DFT results

r2SCAN predicts that Mo2GeSi3 in Amm2 (uniaxial strain ∥ [100]: +0.8%) has a longest distance from Mo to its first shell of neighbours of 2.703 Å and a mean transverse strain of -0.104 %. Experimentally, SnO2 (P42/mnm) has a volume of 11.91 Å³/atom (diffraction). PW91 predicts that SnO2 in P6_222 has a volume of 23.2 Å³ per atom. PBEsol predicts that GaN (uniaxial strain ∥ [1-100]: +2.4%) has a lowest optical phonon at the zone centre (negative if imaginary) of 137.0 cm⁻¹. HSE06@PBE predicts that Si2GeO6 in C2 (+0.5% uniaxial strain along [010]) has a calculated smallest direct gap of 6.777 eV. r2SCAN predicts that Li4CoZnIn2 in R3m (-0.8% biaxial strain in the (10-10) plane) has a density of states within about 0.2 eV of the Fermi level of 0.420 states/eV per atom. PBE0 predicts that Sc3Al2InN6 in P1 (chemically ordered, Cm) has a calculated band gap of 3.12 eV. WC gives a sheet of CrOCl a largest spin moment on one atom of 2.859 μB. LDA predicts that PbZrO3 in Amm2 has a calculated smallest direct gap of 2.826 eV.